First-principles data

| crystal | space group | case | experiment | theory | remark | result |
|---|---|---|---|---|---|---|
| AgTi4SnC2 | P-6m2 | on the lattice of MgTi4SnC2 | - | r²SCAN | - | mean nearest-neighbour distance 2.361 angstrom; average Ag-site bond length (12 nearest neighbors) 3.093 angstrom |
| LaSi₂NbO₈ | I4̄m2, No. 119 | - | - | TM | doubtful | effective mass of electrons 6.12 m_e |
| ReFePd | P3m1, No. 156 | - | - | r²SCAN | not the ground state; doubtful | compression modulus 273 GPa |
| SnTiSi₂O₇ | C2, No. 5 | - | - | GGA-PBEsol | - | theoretical min. direct gap 1.727 eV |
| Ba2LaRuO6 | R-3 | - | - | LDA | not the ground state | net spin moment 0.29 μB/atom |
| NbAu₂ | Immm, No. 71 | - | NbAu2 (P6/mmm): volume 16.69 Å³/atom (diffraction) | r²SCAN | - | atomic volume 17.2 Å3/atom |
| Ti2Cr | Cmcm | +2.4% uniaxial strain along [010] | - | GGA-PBEsol | - | DOS near EF (about ±0.2 eV) 1.528 states/eV per atom; strain energy Es 3.294 meV per atom; uniaxial stress σ (positive in tension) 2.357 GPa |
| SrMgTaPt₂ | I4̄m2, No. 119 | - | - | HSE12s | - | atomic volume 21.5 Å3/atom |
| ScInCl₄Br₂ | C2, No. 5 | - | - | PET-OMAD-S+D3(BJ) (machine-learned potential) | - | isotropic shear modulus μ (Hill approximation) 9.39 GPa; Hill-averaged Young's modulus 23.99 GPa; maximum zone-centre phonon frequency ω_max of the modelled cell 315.9 cm⁻¹; mixing energy relative to ScCl₂Br and InCl₂Br in the C2/m structure 12.03 meV per atom; polycrystalline Poisson's ratio ν (Hill average) 0.277 |
| CuSi2P3 | Imm2 | at 12 GPa | - | PBEsol+D3(BJ) | - | atomic volume 15.9 Å3/atom |
| Al₅P₄Sb | I4̄, No. 82 | (001) plane strained biaxially by -4.5%, remaining dimensions unchanged | - | HSE06 | - | theoretical min. direct gap 1.947 eV |
| MgK₂ZnH₆ | Fm3̄m, No. 225 | - | - | HSE06 | - | maximum zone-centre phonon frequency ω_max of the modelled cell 1384 cm⁻¹ |
| IrMnTe4 | P2/m | - | - | HSE06 | - | net spin moment 0.51 μB/atom |
| IrNiSn₄ | R3̄m, No. 166 | - | - | LDA | - | theoretical band gap Eg 0.00 eV |
| CdAl₂Se₄ | Cccm, No. 66 | - | - | BLYP | - | DOS near EF (about ±0.4 eV) 0.220 states/eV per atom |
| TaNiAs | P6₃/mmc, No. 194 | - | - | AM05 | - | atomic volume 14.2 Å3/atom |
| Rb₂PoCl₆ | Fm3̄m, No. 225 | - | - | PET-MAD-S 1.6 (machine-learned potential) | - | polycrystalline longitudinal sound velocity 2.688 km s⁻¹; isotropic aggregate VS 1.467 km s⁻¹; Debye temperature derived from elastic moduli 155.3 K |
| SnPtGe | F4̄3m, No. 216 | in the SnCoGe lattice | - | HISS | - | theoretical band gap Eg 0.00 eV |
| Cu₂HgGeSSe₃ | Cm, No. 8 | - | - | GGA-PBEsol | - | compression modulus 69 GPa |
| hexagonal-diamond Ge | P63/mmc | +2% uniaxial strain along [1-100], other dimensions held | - | LDA | - | strain energy Es 3.730 meV per atom; uniaxial stress σ (positive in tension) 2.515 GPa |
| V₆Mo₃Mn₂Cr | Cmmm, No. 65 | - | - | r²SCAN | - | formation energy from the elements -0.07 eV per atom |
| SrLaAu2P2 | P-3m1 | -2.4% uniaxial strain along [11-20] | - | optB88-vdW | - | DOS near EF (about ±0.2 eV) 0.365 states/eV per atom |
| V₄Cr | R3̄m, No. 166 | pressurized to 12 GPa | - | r²SCAN | - | a 4.079 angstrom; lattice constant c 12.65 angstrom; mass density 6.988 g/cm^3; mean nearest-neighbour distance 2.471 angstrom; average Cr-site bond length (8 nearest neighbors) 2.481 angstrom |
| CsVTe3 | C2221 | - | - | M06-SX | - | theoretical band gap Eg 0.00 eV |